Computed values

Formula  Space group  Method  Remark  net magnetization [μB per atom]  experiment
Cd3BeTe4  P-43m, cubic  r²SCAN+rVV10  -  0.00  -
LaAg2Cd8Sn  I41/amd, tetragonal  r2SCAN  -  0.00  -
MgZr2Cu2  P4/mbm, tetragonal  PBEsol  -  0.00  -
Zn2NiFe3O8  C2/m  r²SCAN+U  -  0.00  -
Nd6Dy9H4O15F11  Cm, monoclinic  r2SCAN  4f moments left out  0.00  -
ZrTa2B4Bi2  Immm, orthorhombic  r2SCAN  -  0.00  -
Co2TaAl  P4/mmm  r2SCAN  -  0.50  Co2TaAl (Fm-3m): saturation moment per atom = 0.375 μB
ThCu2As2  Pnma, orthorhombic  r²SCAN+rVV10  -  0.00  -
Sc5Ti4Pt18  F-43m, cubic  r2SCAN  the magnetic order is undecided  0.01  -
AgMn2Si2Te6  P-31c, trigonal  r2SCAN  -  0.83  -
Hf3SnC2Sb  R3m, rhombohedral  r2SCAN  -  0.00  -
LaLu(BO3)2  R-3, rhombohedral  r2SCAN  -  0.00  -
Ni3Ga2Al  P-6m2  r2SCAN  -  0.00  -
Hf4Ge7MoF32  Pm, monoclinic  r²SCAN+rVV10  the magnetic order is undecided  0.09  -
V31O49  P1, triclinic  r2SCAN  -  0.00  -
Y8HfN8F2  R3m, rhombohedral  r²SCAN+rVV10  -  0.00  -
Na4Sb2O5  Cm, monoclinic  PBEsol  -  0.00  -
ScHf2In2N2  R-3m, rhombohedral  r2SCAN  -  0.00  -
Na7HgIn9Se18  P312, trigonal  r²SCAN+rVV10  -  0.00  -
W19S36  R3  r²SCAN+rVV10  -  0.00  -
NdWN3  R3c, rhombohedral  MS2  4f moments left out  0.00  -
GaAl  Cmcm  r2SCAN  -  0.00  -
Ca2Mg7As3P3  P31m, trigonal  r2SCAN  -  0.00  -
Cd6TiO8  Fm-3m, cubic  HSE06  -  0.00  -
SrNd2Co2ThO8  P4/mmm, tetragonal  HSE06  4f moments left out  0.00  -
Zn3Re4Si5O6N10  R3m, rhombohedral  PBEsol  -  0.00  -
Zr8O15  Pmm2, orthorhombic  r2SCAN  -  0.00  -
pyrite-type cadmium peroxide  -  r²SCANh  -  0.00  -
yttrium tungstate (Y2W3O12)  P213, cubic  r2SCAN  -  0.00  -
InGaTeO6  P321  HSEsol  -  0.00  -
Ta3IrGe2C  Fd-3m, cubic  r2SCAN  -  0.00  -
Ba3W2O9  R-3c, rhombohedral  r2SCAN  -  0.00  -